Computed values

DFT-PBEsol predicts that the (110) face of Mg₃Zn₂In [P4/mmm, #123] (t_film = 9.2 Å) has a computed band gap of 0.0 eV.
HSE06+D3(BJ) predicts that Sb₆S₄Te₅ [Cm, #8] has a computed band gap of 0.7 eV.
DFT (LDA) predicts that the (110) face of Ca₄ZnAl [P4/mmm, #123] (t_film = 10.4 Å) has a computed band gap of 0.0 eV.
LAK gives the (100) face of GaB₄As₅ [Imm2, #44] (t_film = 5.2 Å) (remark: doubtful: so small a gap may close between the k-points) a computed band gap of 0.1 eV.
DFT (LDA) predicts that CaAuZn₃ [Cmcm, #63] has a computed band gap of 0.0 eV.
HSEsol gives the (001) face of YAu₂ [I4/mmm, #139] (t_film = 17.9 Å) a computed band gap of 0.0 eV.
HSE06+D3(BJ) predicts that TaSnSSe3 [Pm] has a computed band gap of 0.0 eV.
hybrid DFT (HSE06) predicts that the (110) face of Rh₈Al [I4/mmm, #139] (t_film = 17.0 Å) has a computed band gap of 0.0 eV.
rMS-RPBEl predicts that Ti2AgAl3 [P3m1] has a computed band gap of 0.0 eV.
SCAN predicts that ordered PtSe₀.₅S₀.₅ [P4₂, #77] has a computed band gap of 0.3 eV.
MVS gives Al₅GaTe₆ [Cm, #8] a computed band gap of 1.6 eV.
HSE12 gives the (10-10) face of Sc₃PtGa₂Al₃ [P-62m, #189] (t_film = 11.5 Å) a computed band gap of 0.0 eV.
GW (G₀W₀@r2SCAN) gives KBiSTe [R3m] a computed band gap of 2.1 eV.
DFT (r2SCAN) gives Rb₂TeSeS₄ [P1, #1] a computed band gap of 1.4 eV.
DFT (LDA) gives InGaTe5 [Cmc21] a computed band gap of 0.8 eV.
HISS gives the (110) surface of Ti6N5 [C2/m] (12.8 Å film) a computed band gap of 0.0 eV.
HISS gives Hf₆VAs₂ [P-62m, #189] a computed band gap of 0.0 eV.
mBEEF predicts that the (110) surface of MgZrPd2 [Fm-3m] (11.4 Å film) has a computed band gap of 0.0 eV.
hybrid DFT (HSE06) predicts that the (11-20) face of radium oxide (RaO) [P6₃/mmc, #194] (t_film = 3.9 Å) has a computed band gap of 1.9 eV.
hybrid DFT (HSE06) gives the (001) surface of CeSF [P4/nmm] (13.8 Å film) (remark: doubtful: the cells may be in different spin or electronic states, so their differences needn't come from the stated change) a computed band gap of 1.6 eV. As measured, bulk CeSF (P4/nmm) has an optical gap of 2.08 eV (at an unstated temperature, by optical spectroscopy).
DFT-PBEsol gives the (110) face of Cu₄Si [I4/m, #87] (t_film = 11.9 Å) a computed band gap of 0.0 eV.
hybrid DFT (HSE06) predicts that the (10-10) face of MgCuAs [P6₃mc, #186] (t_film = 17.7 Å) has a computed band gap of 0.0 eV.
r2SCAN+rVV10 gives Hf2Ta2Se2Te5S [Cm] a computed band gap of 0.0 eV.
HISS gives the (001) face of HfAs [Cmcm, #63] (t_film = 17.5 Å) a computed band gap of 0.0 eV.
HISS predicts that a (100) film of NiS2 (about 9 Å thick, with Se for the outermost S) has a computed band gap of 0.0 eV.
r2SCAN+SOC predicts that AuAgCuIn₃ [C2/m, #12] has a computed band gap of 0.0 eV.
hybrid DFT (HSE06) predicts that the (110) face of RuPt₄Pd [P4/mmm, #123] (t_film = 3.9 Å) has a computed band gap of 0.0 eV.
hybrid DFT (HSE06) predicts that Fe₂NiPt₄In [Fmmm, #69] has a computed band gap of 0.0 eV.
r2SCAN-L predicts that CaAu₅Ge₂ [Immm, #71] has a computed band gap of 0.0 eV.
hybrid DFT (HSE06) gives the (001) face of Pd₆CuAl₂ [Fmmm, #69] (t_film = 6.1 Å) a computed band gap of 0.0 eV.
hybrid DFT (HSE06) gives the (100) surface of ScCoFeGe2 [I-4m2] (7.7 Å film) a computed band gap of 0.0 eV.
vdW-DF-cx predicts that the (001) face of rubidium tetrachlorochromate(II) (Rb₂CrCl₄) [I4/mmm, #139] (t_film = 7.9 Å) has a computed band gap of 0.0 eV.